Pb7STe6 in C2/m, monoclinic by DFT (r2SCAN) -> a-axis lattice constant 15.15 Å, lattice parameter b 4.568 Å, unit-cell parameter c 13.68 Å, mass per unit volume 7.928 g/cm^3, mean distance to the closest neighbouring atom 3.167 Å, conventional unit cell angle β 95.91 deg
Ti3Co3Cu4 in P3m1, trigonal by DFT (PBEsol) -> a-axis lattice constant 2.565 Å, unit-cell parameter c 21.69 Å, mass per unit volume 7.723 g/cm^3, mean distance to the closest neighbouring atom 2.513 Å
Ti4CoNi3Si4 in Pm, monoclinic, -1.5% strain applied along the [010] axis by DFT (r2SCAN) -> a-axis lattice constant 6.156 Å, lattice parameter b 3.587 Å, unit-cell parameter c 6.985 Å, mass per unit volume 5.800 g/cm^3, mean distance to the closest neighbouring atom 2.369 Å, smallest first-neighbour distance of titanium 2.559 Å
Ga in R-3m, rhombohedral by DFT (r2SCAN) -> a-axis lattice constant 6.998 Å, unit-cell parameter c 18.37 Å, mass per unit volume 5.349 g/cm^3, mean distance to the closest neighbouring atom 2.518 Å, smallest first-neighbour distance of gallium 2.408 Å, largest Ga–ligand distance in the first coordination shell 2.688 Å; vs expt.: Ga (Cmce): density = 5.907 g/cm³ (at STP)
DyAgCu4 in F-43m by DFT (PBEsol) -> a-axis lattice constant 7.030 Å, mass per unit volume 10.03 g/cm^3, mean distance to the closest neighbouring atom 2.617 Å, smallest first-neighbour distance of silver 2.913 Å, largest Ag–ligand distance in the first coordination shell 3.044 Å; vs expt.: a = 7.112 Å (AuBe5 type, powder, X-ray diffraction)
ordered Ba0.5Sr0.5Bi2O6 in C2/m, monoclinic by DFT (r2SCAN) -> a-axis lattice constant 12.46 Å, lattice parameter b 9.713 Å, unit-cell parameter c 5.604 Å, mass per unit volume 6.865 g/cm^3, mean distance to the closest neighbouring atom 2.169 Å, conventional unit cell angle β 116.7 deg
A15 Zr3Au, (111)-plane biaxial strain: +3% by DFT (r2SCAN) -> a-axis lattice constant 5.563 Å, mass per unit volume 9.105 g/cm^3, mean distance to the closest neighbouring atom 2.846 Å, smallest first-neighbour distance of gold 3.036 Å, largest Au–ligand distance in the first coordination shell 3.181 Å, ε_⊥ (normal to the (111) plane) -3.285 %; vs expt.: unstrained Zr3Au (A15, Pm-3n): a = 5.482 Å
Ca2RuCoSn4 in Amm2 by DFT (r2SCAN) -> a-axis lattice constant 7.424 Å, lattice parameter b 4.270 Å, unit-cell parameter c 10.95 Å, mass per unit volume 6.839 g/cm^3, mean distance to the closest neighbouring atom 2.755 Å, smallest first-neighbour distance of ruthenium 2.723 Å
Ge3Se2S in Amm2, +1.6% biaxial strain in the (001) plane by r²SCAN+rVV10 -> a-axis lattice constant 3.779 Å, lattice parameter b 9.163 Å, unit-cell parameter c 8.150 Å, mass per unit volume 4.800 g/cm^3, mean distance to the closest neighbouring atom 2.509 Å, smallest first-neighbour distance of selenium 2.519 Å
W3MoSe4Te4 in Pm, -3% biaxial strain in the (001) plane by r²SCAN+D3(BJ) -> a-axis lattice constant 5.920 Å, lattice parameter b 3.283 Å, unit-cell parameter c 14.34 Å, mass per unit volume 8.783 g/cm^3, mean distance to the closest neighbouring atom 2.605 Å, smallest first-neighbour distance of tungsten 2.499 Å
YPo in Fm-3m by DFT (r2SCAN) -> a-axis lattice constant 6.336 Å, mass per unit volume 7.779 g/cm^3, mean distance to the closest neighbouring atom 3.168 Å; vs expt.: a = 6.251 Å (diffraction)
Pt7Al in Fm-3m, at 6 GPa by DFT (r2SCAN) -> a-axis lattice constant 7.781 Å, mass per unit volume 19.63 g/cm^3, mean distance to the closest neighbouring atom 2.751 Å, smallest first-neighbour distance of platinum 2.751 Å, largest Pt–ligand distance in the first coordination shell 2.751 Å, relative volume variation -2.175 %
ordered SnS0.4Se0.2Te0.4 in R-3m, rhombohedral, under 8 GPa by DFT (r2SCAN) -> a-axis lattice constant 4.147 Å, unit-cell parameter c 49.89 Å, mass per unit volume 6.648 g/cm^3, mean distance to the closest neighbouring atom 2.883 Å, smallest first-neighbour distance of tellurium 3.031 Å, largest Te–ligand distance in the first coordination shell 3.033 Å
C5H4O3 in P21/c, monoclinic, under 2 GPa by HSE06+D3 -> a-axis lattice constant 4.939 Å, lattice parameter b 5.647 Å, unit-cell parameter c 15.19 Å, mass per unit volume 1.760 g/cm^3, mean distance to the closest neighbouring atom 1.138 Å, smallest first-neighbour distance of carbon 1.073 Å; vs expt.: C5H4O3 (P21/c): a = 5.189, b = 5.886, c = 16.223 Å (293 K, on the paper's own axes)
TaPtSi in Pnma, orthorhombic by DFT (r2SCAN) -> a-axis lattice constant 6.434 Å, lattice parameter b 3.801 Å, unit-cell parameter c 7.398 Å, mass per unit volume 14.84 g/cm^3, mean distance to the closest neighbouring atom 2.471 Å, smallest first-neighbour distance of platinum 2.381 Å; vs expt.: a = 6.399, b = 3.815, c = 7.367 Å (powder XRD, on the paper's own axes)
SnSb2Te4 in R-3m, rhombohedral by r²SCAN+rVV10 -> a-axis lattice constant 4.340 Å, unit-cell parameter c 42.08 Å, mass per unit volume 6.335 g/cm^3, mean distance to the closest neighbouring atom 3.062 Å, smallest first-neighbour distance of tin 3.136 Å, largest Sn–ligand distance in the first coordination shell 3.136 Å; vs expt.: a = 4.296, c = 41.546 Å (trigonal, XRD), density = 6.493 g/cm³ (trigonal, calculated from lattice parameters)